Formula & Symmetry & System & experimental value & Theory & Remark & Result \\
\hline
monoclinic aluminum niobate(100) surface & - & slab thickness = 17.4 Å & - & vdW-DF-cx & - & electron affinity 4.5 eV \\
ordered Sn$_{0.5}$Ge$_{0.5}$O$_2$ & - & slab model of the (010) surface, thickness t ≈ 7 Å (ordered-cell indices), Se substitution at the outermost O sites & - & GGA-PBEsol & - & density of states within about 0.2 eV of the Fermi level 0.240 states/eV per atom \\
Lu$_2$O$_3$S$_3$Y$_2$ & C2, #5 & - & - & GGA-PBEsol & doubtful: it includes the strain energy of another functional's geometry & formation energy -2.7 eV/atom \\
NiPdSi$_2$(010) surface & Pmn2$_1$, #31 & slab thickness = 10.7 Å & - & SevenNet-0 (machine-learned potential) & - & surface energy 1.1 J/m2 \\
stannous fluoride(111) surface & Fm$\bar{3}$m, #225 & slab thickness = 10.0 Å & - & LAK & - & electron affinity 2.5 eV \\
alpha-quartz germanium dioxide(0001) surface & P3$_2$21, #154 & slab thickness = 7.6 Å & - & GGA-PBEsol & - & electron affinity 5.5 eV \\
Hf$_2$O$_6$PbSr(100) surface & I$\bar{4}$2m, #121 & slab thickness = 11.4 Å & - & GGA-PBEsol & - & electron affinity 2.8 eV \\
Ni$_3$Sn$_2$Zn$_2$(001) surface & C2/m, #12 & slab thickness = 9.4 Å & - & DFT-LDA & - & surface energy 1.8 J/m2 \\
ordered Co$_2$Hf$_{0.5}$Zr$_{0.5}$Si$_2$ & Cmmm, #65 & - & - & DFT-LDA & - & density of states within about 0.4 eV of the Fermi level 0.564 states/eV per atom \\
manganese antimonide & P6$_3$/mmc, #194 & - & volume 21.26 Å³/atom (diffraction) & PET-OMat-S (machine-learned potential) & - & volume 20 Å³/atom \\
ordered Sc$_{0.5}$Al$_{0.5}$N & R$\bar{3}$m, #166 & carbon substituting for nitrogen, sublattice concentration 1/14 & - & GGA-PBE & - & substitution energy 3.8 eV \\
ordered WSe$_{1.5}$S$_{0.5}$ & Cm, #8 & - & - & LAK & - & calculated band gap 1.1 eV \\